Computed values

Crystal, Space group, Case, Functional, Remark, Result, measured
TiRh3, Pm-3m, -, HSE03, -, volume 13.8 Å³/atom, volume 13.96 Å³/atom (diffraction)
Ge13C, "I-4m2, tetragonal", under biaxial strain of +2% in the (001) plane, GFN1-xTB (tight binding), -, "density of states within about 0.4 eV of the Fermi level 0.105 states/eV per atom; energy relative to the unstrained cell 6.368 meV/atom; mean in-plane stress, positive in tension 2.185 GPa", -
GeSi4, "R-3m, rhombohedral", -, DFT (PBEsol), -, volume 20.5 Å³/atom, -
VP4 (vanadium phosphide), "C2/c, monoclinic", under biaxial strain of -1.6% in the (100) plane, r2SCAN meta-GGA, -, longest distance from P to its first shell of neighbours 2.402 Å; strain normal to the (100) plane 0.760 %, -
Cs2NaInH6, Fm-3m, at 4.5 GPa, DFT (PBEsol), -, lowest optical phonon at the zone centre (negative if imaginary) 91.85 cm⁻¹; mean electronic relative permittivity 4.445; long-wavelength refractive index (mean over directions) 2.108; birefringence (extraordinary less ordinary index) 0.000, -
NbN (niobium nitride), "Pm-3m, cubic", -, SevenNet-0 (machine-learned potential), -, volume 12.9 Å³/atom, NbN (Fm-3m): volume 10.50 Å³/atom (diffraction)
In2Si2O7, C2/m, -1% uniaxial strain along [001], SOGGA, -, computed smallest direct gap 2.860 eV, -
PbHgS2, P3m1, -, DFT (PBEsol), -, computed smallest direct gap 0.581 eV, -
SnPbGe4S2Te4, Cm, -, HSE06 hybrid DFT, without LO-TO splitting, highest zone-center phonon 220 cm-1, -
intermetallic HfCuSn, "P63mc, hexagonal", -, DFT (PBEsol), -, lowest optical phonon at the zone centre (negative if imaginary) 91.85 cm⁻¹, -
intermetallic Zr3Zn2In, "P4/mmm, tetragonal", -, HSE06 hybrid DFT, -, computed band gap 0.00 eV, -
HfV2PtS8, C2/m, -, DFT (PBEsol), -, mean distance from the V site to its 6 nearest neighbours 2.364 Å, -
Y2H2SeS3, "Pm, monoclinic", uniaxial strain ε = -0.75% along [010], rVV10, -, "energy relative to the unstrained cell 0.281 meV/atom; uniaxial stress, positive in tension -0.543 GPa", -
RbCdPO4, "I-4, tetragonal", -, HSE06 hybrid DFT, -, computed smallest direct gap 5.186 eV, -
GaAlNSb, "Pmc21, orthorhombic", -, r2SCAN meta-GGA, -, computed band gap 0.00 eV, -
ZrVInC (zirconium vanadium indium carbide), "P-3m1, trigonal", -, PET-OMAD-S (machine-learned potential), -, bulk modulus 126 GPa, -